DFT results

r2SCAN meta-GGA gives trigonal BaSc₃Al₈ (P3m1) a phonon-limited basal-plane resistivity at 300 K of 49.15 μΩ-cm, an e-ph resistivity at 300 K (I ∥ c) of 39.34 μΩ-cm, an electron-phonon interaction constant lambda of 0.511 and a mean free path le of conduction electrons at 300 K of 4.482 nm. SOGGA predicts that tetragonal Nb₃B₂ (P4/mbm) has a V/N of 12.3 A^3/atom. SCAN predicts that CaSrBiAsO6 (R3) (remark: doubtful: it includes the strain energy of another functional's geometry) has a ΔEf of -2.16 eV per atom. In the lab, unstrained LaCuO2 (R-3m) shows a volume of 18.10 Å³/atom (diffraction). DFT (PBEsol) gives delafossite LaCuO2 (R-3m) (+3% uniaxial strain along [11-20]) a V/N of 17.9 A^3/atom. PET-MAD-S 1.6 (machine-learned potential) gives triclinic SrNa₂SiS₃Se (P1) (fixed SrAg₂SiS₃Se cell) (remark: without LO-TO splitting) a highest-frequency Γ mode without LO–TO splitting of 499 cm^-1. r2SCAN meta-GGA gives Li2MgHgF6 (R3) (+1% uniaxial strain along [0001]) a computed band gap Eg of 3.60 eV. DFT (PBEsol) predicts that GeSiC2 (R3m) (-0.5% uniaxial strain along [0001]) has a wavenumber of the lowest-lying optical phonon at the Brillouin zone centre (negative if imaginary) of 161.4 cm^-1, a mean phonon thermal conductivity κph at a temperature of 300 K of 190.6 W/m-K, a κ_lat ⊥ c at 300 K of 220.1 W/m-K, a lattice thermal conductivity κL along c at 300 K of 131.7 W/m-K and a lattice thermal conductivity (κxx + κyy + κzz)/3 at 300 K with one isotope per element of 246.2 W/m-K. DFT-LDA predicts that orthorhombic RuNO₂F₆ (Cmmm) has a ΔEf of -1.67 eV per atom. r²SCAN+D3(BJ) predicts that tetragonal NaAgF₄ (I4/mcm) has a static dielectric constant κ of 5.1. vdW-DF2 predicts that Zr2NbIr2 (Immm) (remark: doubtful: the average over energy may be far from the value at the Fermi level itself, and can even change the other way) has a DOS within ~0.2 eV of EF of 0.975 states/eV per atom. DFT-LDA predicts that TiRhCu2 (P4/nmm) has a ΔEf of -0.32 eV per atom. PET-OMAD-S (machine-learned potential) gives cubic Ag₃AsSe₄ (P4̄3m) (remark: without LO-TO splitting) a highest-frequency Γ mode without LO–TO splitting of 228 cm^-1. HSE12s gives tetragonal W₅Fe (P4/mmm) a computed band gap Eg of 0.00 eV. HISS+SOC gives cubic AuCuSi (F4̄3m) a DOS within ~0.2 eV of EF of 0.290 states/eV per atom and a Fermi velocity averaged over the Fermi surface of 13.48 10⁵ m/s. HSE03 predicts that hexagonal InAg (P6₃/mmc) has a wavenumber of the lowest-lying optical phonon at the Brillouin zone centre (negative if imaginary) of 83.31 cm^-1. DFT-LDA gives tetragonal Ga₂AlAsSb₂ (I4̄m2) a V/N of 20.9 A^3/atom.